{"formula": "α-Ga", "case": "at p = 5 GPa", "xc": "revPBE", "electronic DOS in a window of about ±0.2 eV centered on the Fermi energy [states/eV per atom]": 0.176}
{"formula": "rock-salt HfN", "sg": "Fm-3m", "case": "(001)-plane biaxial strain: +1%", "measured": "HfN (Fm-3m): plasma energy = 8.01 eV (film, 295 K, Drude-Lorentz fit to published optical spectra)", "xc": "PBEsol", "electronic DOS in a window of about ±0.2 eV centered on the Fermi energy [states/eV per atom]": 0.305, "average band velocity magnitude at EF [10⁵ m/s]": 10.82, "unscreened plasma energy averaged over polarisation directions [eV]": 9.185, "in-plane Drude plasma frequency [eV]": 9.147, "Drude plasma energy ħω_p along the c axis [eV]": 9.260, "⟨ρλ⟩ (orientational average) [10⁻¹⁶ Ω m²]": 6.592}
{"formula": "ZrWAlC", "sg": "P-6m2", "xc": "r2SCAN", "electronic DOS in a window of about ±0.2 eV centered on the Fermi energy [states/eV per atom]": 0.552}
{"formula": "rock-salt YSe", "xc": "PBEsol", "electronic DOS in a window of about ±0.2 eV centered on the Fermi energy [states/eV per atom]": 0.490, "average band velocity magnitude at EF [10⁵ m/s]": 8.542, "unscreened plasma energy averaged over polarisation directions [eV]": 6.529, "⟨ρλ⟩ (orientational average) [10⁻¹⁶ Ω m²]": 10.45}
{"formula": "beta-Sn", "sg": "I41/amd", "case": "+2.4% biaxial strain in (001), no Poisson relaxation", "xc": "PBE", "electronic DOS in a window of about ±0.2 eV centered on the Fermi energy [states/eV per atom]": 0.498, "average band velocity magnitude at EF [10⁵ m/s]": 12.62}
{"formula": "VP2", "sg": "P6/mmm", "xc": "PW91", "electronic DOS in a window of about ±0.2 eV centered on the Fermi energy [states/eV per atom]": 0.849, "average band velocity magnitude at EF [10⁵ m/s]": 4.940}
{"formula": "HfZrNb2N4", "sg": "P-6m2", "case": "on the lattice of HfTaNb2N4", "xc": "PBE", "electronic DOS in a window of about ±0.2 eV centered on the Fermi energy [states/eV per atom]": 0.356}
{"formula": "fluorite-type CoSi2", "sg": "Fm-3m", "case": "+0.75% [001] uniaxial strain", "measured": "unstrained CoSi2 (Fm-3m): plasma energy = 5.8 eV (optical)", "xc": "r2SCAN", "electronic DOS in a window of about ±0.2 eV centered on the Fermi energy [states/eV per atom]": 0.322, "average band velocity magnitude at EF [10⁵ m/s]": 7.853, "unscreened plasma energy averaged over polarisation directions [eV]": 6.511, "in-plane Drude plasma frequency [eV]": 6.488, "Drude plasma energy ħω_p along the c axis [eV]": 6.556, "⟨ρλ⟩ (orientational average) [10⁻¹⁶ Ω m²]": 9.430}
{"formula": "rock-salt TaC", "sg": "Fm-3m", "measured": "plasma energy = 7.9 eV (fit to optical phase data)", "xc": "LDA", "electronic DOS in a window of about ±0.2 eV centered on the Fermi energy [states/eV per atom]": 0.311, "average band velocity magnitude at EF [10⁵ m/s]": 9.600, "unscreened plasma energy averaged over polarisation directions [eV]": 8.306, "⟨ρλ⟩ (orientational average) [10⁻¹⁶ Ω m²]": 6.923}
{"formula": "rock-salt TiN", "case": "at p = 4.5 GPa", "measured": "TiN (Fm-3m) at ambient pressure: plasma energy = 7 eV", "xc": "PBEsol", "electronic DOS in a window of about ±0.2 eV centered on the Fermi energy [states/eV per atom]": 0.396, "average band velocity magnitude at EF [10⁵ m/s]": 7.421, "unscreened plasma energy averaged over polarisation directions [eV]": 8.012, "⟨ρλ⟩ (orientational average) [10⁻¹⁶ Ω m²]": 5.904}
{"formula": "ordered Ta0.5Nb0.5N", "sg": "P-6m2", "xc": "PBEsol", "electronic DOS in a window of about ±0.2 eV centered on the Fermi energy [states/eV per atom]": 0.077, "modulus of rigidity (Hill average) [GPa]": 243.1, "Hill Young's modulus EH [GPa]": 592.2, "C11 [GPa]": 639.4, "C12 [GPa]": 217.8, "C13 [GPa]": 153.3}
{"formula": "rock-salt ScS", "sg": "Fm-3m", "case": "+2.4% [001] uniaxial strain, lateral dimensions fixed", "xc": "LDA", "electronic DOS in a window of about ±0.2 eV centered on the Fermi energy [states/eV per atom]": 0.532, "average band velocity magnitude at EF [10⁵ m/s]": 7.104}
{"formula": "SrCd4", "sg": "I4/mmm", "xc": "r2SCAN", "electronic DOS in a window of about ±0.2 eV centered on the Fermi energy [states/eV per atom]": 0.521}
{"formula": "RhO2", "sg": "P42/mnm", "case": "at p = 3 GPa", "xc": "PBEsol", "electronic DOS in a window of about ±0.2 eV centered on the Fermi energy [states/eV per atom]": 0.590, "unscreened plasma energy averaged over polarisation directions [eV]": 3.793, "in-plane Drude plasma frequency [eV]": 3.970, "Drude plasma energy ħω_p along the c axis [eV]": 3.412, "⟨ρλ⟩ (orientational average) [10⁻¹⁶ Ω m²]": 10.91, "basal-plane resistivity scaling figure of merit (ρ0λ) [10⁻¹⁶ Ω m²]": 10.48}
{"formula": "HfMoCO", "sg": "P3m1", "xc": "WC", "electronic DOS in a window of about ±0.2 eV centered on the Fermi energy [states/eV per atom]": 0.374, "average band velocity magnitude at EF [10⁵ m/s]": 2.397}
{"formula": "In", "sg": "I4/mmm", "case": "+2% uniaxial strain along [100]", "measured": "unstrained In (I4/mmm): plasma energy = 10.9 eV (unrestricted Drude plus two-Lorentz fit)", "xc": "AM05", "electronic DOS in a window of about ±0.2 eV centered on the Fermi energy [states/eV per atom]": 0.441, "average band velocity magnitude at EF [10⁵ m/s]": 15.27, "unscreened plasma energy averaged over polarisation directions [eV]": 10.81, "⟨ρλ⟩ (orientational average) [10⁻¹⁶ Ω m²]": 6.910, "uniaxial stress σ (positive in tension) [GPa]": -0.041}
{"formula": "InTe", "sg": "Fm-3m", "case": "-2% biaxial strain in the (111) plane", "xc": "r2SCAN", "electronic DOS in a window of about ±0.2 eV centered on the Fermi energy [states/eV per atom]": 0.454, "average band velocity magnitude at EF [10⁵ m/s]": 9.868, "average in-plane stress (σxx + σyy)/2 (tensile > 0) [GPa]": -1.399}
{"formula": "shandite Ni3Sn2S2", "case": "-2.4% [0001] uniaxial strain", "xc": "r2SCAN", "electronic DOS in a window of about ±0.2 eV centered on the Fermi energy [states/eV per atom]": 0.407, "elastic strain energy [meV per atom]": 4.483, "uniaxial stress σ (positive in tension) [GPa]": -3.758}
{"formula": "bcc Li", "measured": "plasma energy = 6.4 eV (by fitting optical data)", "xc": "WC", "electronic DOS in a window of about ±0.2 eV centered on the Fermi energy [states/eV per atom]": 0.473, "average band velocity magnitude at EF [10⁵ m/s]": 8.474, "unscreened plasma energy averaged over polarisation directions [eV]": 6.760, "⟨ρλ⟩ (orientational average) [10⁻¹⁶ Ω m²]": 9.389}
{"formula": "ordered Ta0.5Nb0.5Ru", "sg": "P4/mmm", "xc": "PBEsol", "electronic DOS in a window of about ±0.2 eV centered on the Fermi energy [states/eV per atom]": 0.838, "average band velocity magnitude at EF [10⁵ m/s]": 4.139, "modulus of rigidity (Hill average) [GPa]": 88.17, "Hill Young's modulus EH [GPa]": 237.1, "C11 [GPa]": 426.6, "C12 [GPa]": 151.8}
{"formula": "Hf2ZrC3", "sg": "P-3m1", "xc": "r2SCAN", "electronic DOS in a window of about ±0.2 eV centered on the Fermi energy [states/eV per atom]": 0.123, "unscreened plasma energy averaged over polarisation directions [eV]": 3.536, "in-plane Drude plasma frequency [eV]": 3.543, "Drude plasma energy ħω_p along the c axis [eV]": 3.522, "⟨ρλ⟩ (orientational average) [10⁻¹⁶ Ω m²]": 28.84, "basal-plane resistivity scaling figure of merit (ρ0λ) [10⁻¹⁶ Ω m²]": 28.78}
{"formula": "CsCl-type RuAl", "case": "at p = 12 GPa", "xc": "MS2", "electronic DOS in a window of about ±0.2 eV centered on the Fermi energy [states/eV per atom]": 0.720, "average band velocity magnitude at EF [10⁵ m/s]": 5.970}
{"formula": "Hf2TiC3", "sg": "P-3m1", "xc": "PBE", "electronic DOS in a window of about ±0.2 eV centered on the Fermi energy [states/eV per atom]": 0.146}
{"formula": "D022 TiAl3", "sg": "I4/mmm", "case": "+2% uniaxial strain along [110], other dimensions held", "xc": "PW91", "electronic DOS in a window of about ±0.2 eV centered on the Fermi energy [states/eV per atom]": 0.466, "average band velocity magnitude at EF [10⁵ m/s]": 4.391}
{"formula": "Zr2Ag", "sg": "I4/mmm", "xc": "PBEsol", "electronic DOS in a window of about ±0.2 eV centered on the Fermi energy [states/eV per atom]": 0.655, "unscreened plasma energy averaged over polarisation directions [eV]": 4.191, "in-plane Drude plasma frequency [eV]": 4.004, "Drude plasma energy ħω_p along the c axis [eV]": 4.542, "⟨ρλ⟩ (orientational average) [10⁻¹⁶ Ω m²]": 13.78, "basal-plane resistivity scaling figure of merit (ρ0λ) [10⁻¹⁶ Ω m²]": 14.66}
{"formula": "NiCuAl2", "sg": "P4/mmm", "xc": "PBEsol", "electronic DOS in a window of about ±0.2 eV centered on the Fermi energy [states/eV per atom]": 0.223, "average band velocity magnitude at EF [10⁵ m/s]": 9.280, "modulus of rigidity (Hill average) [GPa]": 69.00, "Hill Young's modulus EH [GPa]": 179.9, "C11 [GPa]": 200.4, "C12 [GPa]": 129.6}
{"formula": "α-NbPd3", "xc": "PBEsol", "electronic DOS in a window of about ±0.2 eV centered on the Fermi energy [states/eV per atom]": 0.464, "average band velocity magnitude at EF [10⁵ m/s]": 4.587, "unscreened plasma energy averaged over polarisation directions [eV]": 4.492, "in-plane Drude plasma frequency [eV]": 4.838, "Drude plasma energy ħω_p along the c axis [eV]": 3.703, "⟨ρλ⟩ (orientational average) [10⁻¹⁶ Ω m²]": 13.05}
{"formula": "L12 Pt3Pb", "xc": "r2SCAN", "electronic DOS in a window of about ±0.2 eV centered on the Fermi energy [states/eV per atom]": 0.280, "average band velocity magnitude at EF [10⁵ m/s]": 3.050}
{"formula": "rutile IrO2", "case": "(001)-plane biaxial strain: +2.4%", "xc": "PBE", "electronic DOS in a window of about ±0.2 eV centered on the Fermi energy [states/eV per atom]": 0.510}
{"formula": "WSiC2", "sg": "P3m1", "xc": "PBEsol", "electronic DOS in a window of about ±0.2 eV centered on the Fermi energy [states/eV per atom]": 0.334, "modulus of rigidity (Hill average) [GPa]": 93.72, "Hill Young's modulus EH [GPa]": 248.8, "C11 [GPa]": 402.9, "C12 [GPa]": 132.9, "C13 [GPa]": 148.4}
{"formula": "AlB2-type MgB2", "measured": "plasma energy = 6.3 eV (roughly, along c, from the spectral weight below 1.7 eV, at room temperature, by ellipsometry and reflectivity, on a single crystal), plasma energy = 6.3 eV (in the basal plane, 295 K, ellipsometry and reflectivity)", "xc": "PBEsol", "electronic DOS in a window of about ±0.2 eV centered on the Fermi energy [states/eV per atom]": 0.233, "average band velocity magnitude at EF [10⁵ m/s]": 8.447, "unscreened plasma energy averaged over polarisation directions [eV]": 7.127, "in-plane Drude plasma frequency [eV]": 7.233, "Drude plasma energy ħω_p along the c axis [eV]": 6.910, "⟨ρλ⟩ (orientational average) [10⁻¹⁶ Ω m²]": 8.957}
{"formula": "NbCoCuAl", "sg": "P4mm", "xc": "PW91", "electronic DOS in a window of about ±0.2 eV centered on the Fermi energy [states/eV per atom]": 0.622, "average band velocity magnitude at EF [10⁵ m/s]": 3.607, "unscreened plasma energy averaged over polarisation directions [eV]": 4.684, "in-plane Drude plasma frequency [eV]": 5.308, "Drude plasma energy ħω_p along the c axis [eV]": 3.078, "⟨ρλ⟩ (orientational average) [10⁻¹⁶ Ω m²]": 11.36}